First-principles data

1. TlAlPo2 [I4/mcm], +3% biaxial strain in the (001) plane: HSE06 theoretical band gap 0.55 eV
2. SrTa4O11 [P6322], +2% uniaxial strain along [1-100]: r2SCAN volume per atom 13.2 Å^3/atom [observed: unstrained SrTa4O11 (P6322): volume = 13.05 Å³/atom (295 K, diffraction)]
3. Ru12Al2Ga [I4/m]: r2SCAN volume per atom 13.7 Å^3/atom
4. Sr6SiGeO2 [P4/mmm]: SevenNet-l3i5 (machine-learned potential) K_0 39 GPa
5. Pd10AlGaAs2 [I4/mmm]: SevenNet-l3i5 (machine-learned potential) enthalpy of formation -0.53 eV/atom
6. post-aragonite CaCO3 [Pmmn], at 4 GPa: LDA theoretical band gap 4.16 eV
7. SrCd2As2 [P-3m1]: PBEsol K_0 54 GPa
8. NdRh6Ge4 [P-6m2], at 12 GPa: r2SCAN a-axis lattice constant 7.037 Å, c lattice constant 3.792 Å, ρ_calc 10.74 g/cm³, avg. NN distance r_NN 2.490 Å, distance from germanium to the closest atom in its first coordination shell 2.431 Å, maximum distance from Ge to its first-shell neighbors 2.503 Å [observed: NdRh6Ge4 (P-6m2) at ambient pressure: a = 7.144 Å (single crystal, single-crystal X-ray diffraction)]
9. GeAsSe [Pnna], +1.5% biaxial strain in the (001) plane: rev-vdW-DF2 theoretical band gap 1.03 eV
10. C10H8As3O6V [C2]: r²SCAN+D3(BJ) ρ_calc 2.298 g/cm³, avg. NN distance r_NN 1.282 Å, a-axis lattice constant 10.05 Å, unit-cell parameter b 14.25 Å, c lattice constant 6.526 Å, lattice parameter β (conventional cell) 129.4 degrees
11. S [C2/c], +3% shear strain between [010] and [001]: rev-vdW-DF2 hole effective mass (harmonic mean over directions) 0.391 m0, strain energy E_s 0.856 meV atom⁻¹, tangential stress 0.377 GPa
12. YRu3AlSn [P63/mmc]: LDA DOS within ~0.4 eV of E_F 1.142 states/eV per atom
13. LaCuTa2O7Cl [P4/mmm]: HSE06 largest on-site spin moment 0.771 Bohr magnetons [observed: LaCuTa2O7Cl (phase not stated): ordered moment = 0.69 μB (for Cu, neutron diffraction)]
14. ZnTaVO6 [Cm]: PBEsol theoretical smallest direct gap 2.252 eV
15. MoCo2Ti [I-4m2], at 10 GPa: PET-MAD-S 1.6 (machine-learned potential) ΔH relative to I4/mmm 87.70 meV atom⁻¹
16. Sn2PtS3Se3 [P3m1]: MACE-MPA-0+D3(BJ) (machine-learned potential) volume per atom 22.7 Å^3/atom